Computed values

Compound  Space group  Method  Calculated least direct gap [eV]  lab value
NaBa4B3N6  Im-3m  HSE06  3.73  -
Hg3Te2I2  R32, rhombohedral  HSE06  2.47  Hg3Te2I2 (C2/c): band gap 1.93 eV (direct)
Mg5O3(TeO3)2  R32, rhombohedral  HSE06  3.94  -
V3BrCl5  Cm  HSE06  3.98  -
Si2As2Te  Cc, monoclinic  HSE06  1.47  -
Cu3TaSe2S2  P-4m2, tetragonal  PBE  1.72  -
Li3Al2(PO4)3  C2, monoclinic  HSE06  6.78  -
Lu2Se3  Pnma, orthorhombic  HSE06  1.18  -
antifluorite K2O  Fm-3m  HSE06  3.66  -
NaZnSb  P63/mmc, hexagonal  HSEsol  1.48  -
Eu4H3Cl5  P-42m  r²SCAN  0.87  -
(AsBr3)2(As4O4Se2)  C2, monoclinic  HSE06  3.36  -
CuBF4  Cmcm, orthorhombic  HSE06  3.88  -
Fe2Mo2O9  I4/m, tetragonal  r²SCAN+U  3.36  -
rhombohedral YOF  -  HSE06  6.64  band gap 7.2 eV (powder)
Y3BiS6  P21/m  HSE06  2.83  -